Y2S3 (space group C2/c), on the lattice of Sc2S3; TASK; computed smallest direct gap 2.108 eV; vs experiment: unstrained Y2S3 (monoclinic, P21/m): band gap = 2.58 eV
Ta2P3 (space group P-6m2); PBEsol; density of states within about 0.2 eV of the Fermi level 0.506 states/eV per atom; shear modulus (Hill average) 86.17 GPa; Young's modulus (Hill average) 219.5 GPa; elastic constant C11 215.9 GPa; elastic constant C12 75.96 GPa; elastic constant C13 143.8 GPa
tetragonal Cu2HgSnTe4 (space group No. 121); HSE06; formation energy -0.27 eV/atom
monoclinic ordered K3AuI0.5Br1.5 (space group No. 5); PET-MAD-S 1.6+D3(BJ) (machine-learned potential); lowest optical phonon at the zone centre (negative if imaginary) 36.49 cm⁻¹
MoPd3 (space group P63/mmc); TPSS; density of states within about 0.2 eV of the Fermi level 0.900 states/eV per atom
orthorhombic SbPO4 (antimony(III) phosphate) (space group No. 63); PBEsol (remark: doubtful); hole mass (harmonic mean over directions) 0.645 m_e
Ga4P2AsSb (space group P3m1); mBEEF; volume 23.0 Å³/atom
tetragonal CsK2AsO4 (space group No. 121), at a pressure of 2.5 GPa; r²SCAN+D4; lowest optical phonon at the zone centre (negative if imaginary) 58.00 cm⁻¹; mean electronic relative permittivity 2.628; long-wavelength refractive index (mean over directions) 1.621; birefringence (extraordinary less ordinary index) -0.001
tetragonal Co2CuIn (space group No. 123); PBEsol (remark: doubtful: it relaxed to a cell whose proportions differ from the given one's by over 8%); net magnetic moment 0.58 μB/atom
Cs2Ge2TeSeS4 (space group P1); PBEsol (remark: doubtful); hole mass (harmonic mean over directions) 1.118 m_e
Ca2Si (space group Fm-3m); PBEsol on HSE06 bands+SOC; electron mobility at 300 K (mean over directions) 150.5 cm²/(V s); electron mobility at 300 K (along the stress) 150.5 cm²/(V s); electron mobility at 300 K (across the stress, on average) 150.5 cm²/(V s)
tetragonal VCrRu2 (space group No. 123); LDA; volume 12.8 Å³/atom
tetragonal ordered Rb0.5Na0.5CaP (space group No. 99); r²SCAN+D4; mean electronic relative permittivity 5.339; long-wavelength refractive index (mean over directions) 2.311
tetragonal TiPd2 (space group No. 139); RPA@r²SCAN; formation energy -0.65 eV/atom
rhombohedral ordered BaGa0.5Al0.5 (space group No. 160); SCAN (remark: doubtful: it includes the strain energy of another functional's geometry); formation energy -0.37 eV/atom
orthorhombic Sr2Y2CuAgSe6 (space group No. 38); HSE06; lowest optical phonon at the zone centre (negative if imaginary) 43.56 cm⁻¹
tetragonal CaMg2Cu2 (space group No. 139); optB88-vdW; volume 20.4 Å³/atom
cubic Cs2HgGeCl6 (space group No. 225); HSE12; computed band gap 1.69 eV
trigonal Si3GeSn2 (space group No. 156), (0001) plane strained biaxially by -1.5%; PBEsol+SOC; computed band gap 0.00 eV
tetragonal ordered Ga0.25Al0.75N (space group No. 115), (100) plane strained biaxially by +2%; PBEsol (remark: without LO-TO splitting); highest zone-center phonon frequency 789 cm-1
monoclinic ordered Zn0.5Cd0.25Hg0.25S0.75Se0.25 (space group No. 6), (001)-plane biaxial strain: +2.4%, cell clamped out of plane; HSE06; mean distance to the nearest neighbour 2.460 Å; shortest distance from Cd to its first shell of neighbours 2.587 Å; longest distance from Cd to its first shell of neighbours 2.610 Å
triclinic HFeO2 (space group No. 1); LDA; net magnetic moment 0.00 μB/atom
tetragonal ordered AlP0.8As0.2 (space group No. 119), at a pressure of 3 GPa; GFN1-xTB (tight binding); volume 20.6 Å³/atom
Ba3Mg3Pd3ZnCd2 (space group Cm); HSE12s; volume 28.4 Å³/atom
γ-nitrogen (N), at a pressure of 1 GPa; HSE06+D3; computed smallest direct gap 9.125 eV; vs experiment: N2 (Pa-3): optical gap = 8.5 eV (film, 6 K, VUV absorption)
Ga2Al3As5 (space group Cm), -2.4% uniaxial strain along [100]; r2SCAN; lowest optical phonon at the zone centre (negative if imaginary) 75.33 cm⁻¹
rhombohedral SbN9 (space group No. 148), at a pressure of 6 GPa; rVV10; lowest optical phonon at the zone centre (negative if imaginary) 78.39 cm⁻¹
rhombohedral In2Al3As3Bi2 (space group No. 160); PBEsol; density of states within about 0.2 eV of the Fermi level 0.162 states/eV per atom
monoclinic SrPb2Br5Cl (space group No. 8); r2SCAN (remark: doubtful); hole mass (harmonic mean over directions) 2.608 m_e
monoclinic Cr4Al (space group No. 12); HSE06; volume 11.6 Å³/atom
trigonal NiCu2 (space group No. 164), uniaxial strain ε = +2.25% along [11-20]; LDA; lowest optical phonon at the zone centre (negative if imaginary) 108.6 cm⁻¹
D03 Cu3Al, uniaxial strain ε = +1.5% along [111]; BLYP; volume 13.2 Å³/atom